Calculated properties

With r²SCAN, we obtain for Ni2AlSi3 in R3m a volume per atom of 13.2 A^3/atom.
Calculations on Be2 Cu1 Pd1 in #123 (spin polarization neglected) with r²SCAN yield a volume per atom of 10.4 A^3/atom.
With r2SCAN+rVV10, we obtain for alpha-quartz germania a volume per atom of 13.2 A^3/atom. In experiments on GeO2 (P3121), the volume is 13.53 Å³/atom (diffraction).
Calculations on LaMn2SiN in Cmcm with r²SCAN yield a volume per atom of 16.0 A^3/atom.
Calculations on Cr1 O4 Tl3 in #42 with r2SCAN+U yield a volume per atom of 18.8 A^3/atom.
With r²SCAN, we obtain for Ni1 Pt1 Sr1 in #74 a volume per atom of 18.3 A^3/atom.
Calculations on Ac2NiTcO6 in P2/c with r2SCAN+U yield a volume per atom of 13.1 A^3/atom.
Calculations on MgBe4SiP2 in R-3m with r²SCAN yield a volume per atom of 13.6 A^3/atom.